orthorhombic Ag2GeS3 in Cmc21, (010) surface plane, film thickness 7.0 Å by HSE06@PBE -> theoretical energy gap 2.4 eV [experiment: Ag2GeS3 (Cmc21): optical gap 2.04 eV (extrapolated as for an indirect gap, at an unstated temperature, by diffuse reflectance, on a polycrystalline sample)]
CrNbS2Se2 in P2/m, sheet, 2 layers by rev-vdW-DF2 -> work function Φ 5.5 eV
tetragonal CdHfAs2O8 in I-4m2, (100) surface plane, film thickness 6.9 Å by DFT (PBE) -> electron affinity χ 4.8 eV
MgZnO2 in R-3m, Cl substituting for O, under +2.4% of biaxial strain in the (0001) plane ({111} on the underlying cubic axes), 1 in 14 by DFT-LDA -> theoretical widest band gap in the vicinity of the Fermi level 2.312 eV, theoretical energy separation between the highest filled and lowest empty states 0.000 eV [experiment: MgZnO2 (alloy, P63mc): band gap 4.5 eV (film)]